Calculated properties

Task: estimate the DFT (PBE) result for a neutral H interstitial in MgZnF4 [Cmmm] (under -2% of biaxial strain in the (001) plane ({001} on the underlying tetragonal axes), 24-atom cell).
Answer: maximum host-atom displacement 0.268 Å

Task: estimate the PBE+D3(BJ) result for a two-dimensional (2D) nanosheet of ordered Zr0.5Ti0.5Te2 [#10] (number of layers: 3) (remark: doubtful: the k-mesh, or the interpolation on it, may be too coarse).
Answer: N(E) within ~0.2 eV of EF 0.354 states/eV per atom

Task: estimate the r2SCAN meta-GGA result for Ga3NSb2 [#119].
Answer: N(E) within ~0.2 eV of EF 0.226 states/eV per atom

Task: estimate the DFT-LDA result for the (111) cubic BaCl2 surface (film thickness 4.3 Å).
Answer: electron affinity χ 2.24 eV

Task: estimate the DFT (PBE) result for Sc at the Ta position (next to 6 Si, 2 Ta and 4 W) in TiWTa2Si4 [#25] (1 of 8 replaced).
Answer: a-axis length 3.055 Å, b lattice parameter 8.104 Å, cell parameter along the c axis 5.025 Å, average of the 12 shortest interatomic distances from the doping site 2.841 Å and relative variation of the volume per atom 0.273 %

Q: What does DFT (PBE) give for the (11-20) ordered Hg0.5Zn0.5Se surface [#160] (film thickness 8.5 Å)?
A: The calculated smallest valence-to-conduction band gap at the same k-point is 1.066 eV.

Task: estimate the r2SCAN meta-GGA result for the (110) B2 AlCo surface (film thickness 8.0 Å).
Answer: N(E) within ~0.2 eV of EF 0.597 states/eV per atom

Q: What does DFT (PBE) give for the (001) NiAsSe surface [#198] (film thickness 11.8 Å)?
A: The vacuum work function is 4.84 eV.

Task: estimate the DFT (PBE) result for the (11-20) PtRh surface [#166] (film thickness 9.7 Å).
Answer: N(E) within ~0.2 eV of EF 1.910 states/eV per atom

Measurements on HgSe (F-43m) find a bulk modulus of 50 GPa (zincblende).
Task: estimate the r2SCAN+D3(BJ) result for zinc-blende HgSe [#216].
Answer: K0 52 GPa

When ZrTe2 (P-3m1) is measured, the formation enthalpy is -294.1 kJ/mol (powder, 298.15 K, fluorine combustion calorimetry).
Task: estimate the PBE+D3(BJ) result for ZrTe2 [P-3m1].
Answer: ΔHf -0.89 eV per atom

Task: estimate the r2SCAN meta-GGA result for Bi at the Sb position (site 1 of 3) in ordered InAs0.5Sb0.5 [#156] (1 of 9 replaced).
Answer: a-axis length 4.486 Å, cell parameter along the c axis 22.03 Å, average of the 4 shortest interatomic distances from the doping site 2.862 Å and relative variation of the volume per atom 0.496 %